Computed values

* HfRu₂B₂ (I4/mmm, no. 139), under an applied pressure of 4 GPa: DFT (PBEsol) (remark: without LO-TO splitting) top zone-centre optical mode 589 cm-1
* LiGaS2 (I-42d): MACE-MPA-0 (machine-learned potential) ΔHf -1.0 eV per atom
* Ba3SrTa2O9 (P-3m1), -2% biaxial strain in the (0001) plane: PET-OMat-S (machine-learned potential) average volume per atom 16 Å3/atom [experiment: unstrained Ba3SrTa2O9 (P63/mmc): volume = 16.34 Å³/atom (diffraction)]
* AlSeCl7 (P1), at 2 GPa: MACE-MPA-0+D3(BJ) (machine-learned potential) average volume per atom 24 Å3/atom [experiment: AlSeCl7 (P1) at ambient pressure: volume = 28.02 Å³/atom (diffraction)]
* HP-Bi₂O₃, biaxial ε∥ = -0.8%, (0001) plane: r²SCAN+D4 mean clamped-ion dielectric constant 6.495, mean long-wavelength refractive index 2.549, extraordinary minus ordinary refractive index 0.030 [experiment: unstrained Bi2O3 (P21/c): refractive index = 2.45 (at 589 nm)]
* Ga₄AlN₂As₃ (R3m, no. 160): PET-MAD-S 1.6 (machine-learned potential) (remark: without LO-TO splitting) top zone-centre optical mode 704 cm-1
* RhIn2 (P4/mmm), on the lattice of CoIn2: DFT (PBEsol) near-Fermi-level density of states (DOS, window half-width ≈ 0.2 eV) 0.426 states/eV per atom, mean Fermi velocity ⟨vF⟩ 8.230 10⁵ m/s
* Y₂LuAlO (P4/mmm, no. 123): MACE-MPA-0 (machine-learned potential) shear modulus (VRH average) 53.10 GPa, Young's modulus (Voigt–Reuss–Hill average) 129.9 GPa, C11 150.4 GPa, C12 41.58 GPa, C13 50.15 GPa, C33 121.0 GPa